Simulation summary

| Formula | Space group | System | Functional | Remark | Volume [Å³ per atom] | observed |
|---|---|---|---|---|---|---|
| rhombohedral elemental bismuth | - | uniaxial strain ε = +1.5% along [11-20] | PET-OMat-S (machine-learned potential) | - | 37 | unstrained Bi (R-3m): volume 35.38 Å³/atom (diffraction) |
| Ba2CaB2Se6 | C2/m | - | PBEsol | - | 27 | - |
| Y4Zn3In | R-3m | -1% biaxial strain in the (11-20) plane | SevenNet-l3i5 (machine-learned potential) | - | 24 | - |
| Al3P2As | Immm, No. 71 | - | mBEEF | - | 16 | - |
| Mo2NbGe2 | P4/mbm, No. 127 | - | PBEsol | - | 15 | - |
| CoPt3Pd4 | C2/m, No. 12 | - | SevenNet-l3i5 (machine-learned potential) | - | 15 | - |
| VSe | P63/mmc | - | r2SCAN | not the ground state | 19 | volume 16.59 Å³/atom (diffraction) |
| TaNbCo3Cu | R3m, No. 160 | - | HSE06 | doubtful: a missing or small moment may come from starting with too little spin, or none | 13 | - |
| CdMg4S2Se3 | Imm2, No. 44 | - | r2SCAN | - | 25 | - |
| Ag7Cu | R-3m, No. 166 | - | PET-OMat-S (machine-learned potential) | - | 17 | - |
| BaIrPb | P4/nmm, No. 129 | at 4 GPa | PBEsol | - | 26 | - |
| Nb2SnO6 | C2/c | - | MACE-MPA-0 (machine-learned potential) | - | 14 | volume 12.87 Å³/atom (diffraction) |
| MnMoO4 | P4/nbm | - | PET-OMat-S (machine-learned potential) | not the ground state | 12 | MnMoO4 (C2/m): volume 14.23 Å³/atom (diffraction) |
| AlGaPSb | Pm, No. 6 | - | r2SCAN | - | 24 | - |
| MnGeSe4 | P2/m, No. 10 | (001)-layered antiferromagnetic order | rev-vdW-DF2 | - | 22 | - |
| magnesium telluride | F-43m, No. 216 | biaxial ε∥ = -0.5%, (110) plane | PET-MAD-S 1.6 (machine-learned potential) | - | 34 | unstrained MgTe (P63mc): volume 32.42 Å³/atom (diffraction) |
| C2H2N2S | Pnma, No. 62 | at 4 GPa | HSE06+D3(BJ) | - | 11 | - |
| Hf3Si2N | P-3m1, No. 164 | - | PBEsol | - | 16 | - |
| Ga3Al5P7As | R3m, No. 160 | - | GFN1-xTB (tight binding) | - | 22 | - |
| NbAl2Co | I4/mmm, No. 139 | (001)-layered antiferromagnetic order | PBEsol | - | 14 | - |
| ZrPtAl | P-62m | -3% uniaxial strain along [1-100] | CHGNet 0.3.0 (machine-learned potential) | - | 18 | - |
| LaGdNi4Ga2 | P-6m2, No. 187 | at 12 GPa | PBEsol | - | 15 | - |
| LiLu2NbO6 | P21/c, No. 14 | biaxial ε∥ = -0.8%, (010) plane | r2SCAN | - | 11 | - |
| K2NiF4-type dicalcium germanate | I4/mmm, No. 139 | uniaxial strain ε = +0.5% along [110] | TPSS | - | 12 | unstrained Ca2GeO4 (Pnma): volume 14.46 Å³/atom (295 K, diffraction) |
| Pt5LiAg2 | I4/mmm, No. 139 | biaxial ε∥ = -3%, (001) plane | PET-MAD-S 1.6 (machine-learned potential) | - | 15 | - |
| In6O | R-3m | - | LDA | - | 30 | - |
| AlHf2NbO8 | I-4m2, No. 119 | biaxial ε∥ = -0.8%, (001) plane | PBEsol | - | 12 | - |
| Mg2Cd3Se3Te2 | R3m, No. 160 | biaxial ε∥ = -3%, (10-10) plane | r2SCAN | - | 29 | - |
| Ru2Ir9Co | P4/mmm, No. 123 | biaxial ε∥ = -2.4%, (001) plane | PBEsol | - | 13 | - |
| Zr3W2 | I4/mmm, No. 139 | - | LDA | - | 19 | - |
| Zn3Cu2O5 | Immm, No. 71 | - | PBEsol | - | 10 | - |
| PbHOBr | P63mc, No. 186 | - | optB88-vdW | - | 21 | - |